Calculated properties

zircon-type ScVO₄ was studied in HSE06, where its computed band gap Eg equals 4.23 eV. Experimentally, ScVO4 (I41/amd) has an optical gap of 3.49 eV (77 K, lowest band of the luminescence excitation spectrum).
Within r2SCAN+SOC, Sc3HfAg4 (I4/mmm) (I4/mmm order with 42% unlike pairs) is found to have a computed band gap Eg of 0.00 eV.
Within PET-MAD-S 1.6 (machine-learned potential), monoclinic Li₆Sr₄TaNbN₈ (C2) (remark: without LO-TO splitting) is found to have a highest-frequency Γ mode without LO–TO splitting of 836 cm^-1.
kesterite Cu₂ZnSnSe₄ (-3% uniaxial strain along [100], other dimensions held) was studied in vdW-DF2, where its computed band gap Eg equals 0.00 eV. Experimentally, unstrained Cu2ZnSnSe4 (tetragonal (kesterite or stannite), I-4) has a band gap of 0.95 eV (300 K, spectroscopic ellipsometry).
Within PET-OMAD-S (machine-learned potential), hexagonal Zr₆SiAs₂ (P6̄2m) is found to have a stiffness matrix element C44 of 70.88 GPa, a Voigt-Reuss-Hill Poisson ratio ν_VRH of 0.287, a longitudinal wave speed cL in a polycrystal of 5.382 km/s, an aggregate shear-wave velocity VS of 2.941 km/s and a Debye characteristic temperature from elastic data of 364.1 K.
Within HISS, C10H8N2S (P-1) (at 4.5 GPa) is found to have a computed band gap Eg of 4.05 eV.
monoclinic C₃H₃IN₂O₃ (P2₁/m) (at 4.5 GPa) was studied in HSE06+D3(BJ), where its V/N equals 10.4 Å³ per atom.
Within LDA, BeCu2PbSe4 (I-42m) (remark: doubtful: it includes the strain energy of another functional's geometry) is found to have a ΔEf of -0.30 eV atom⁻¹.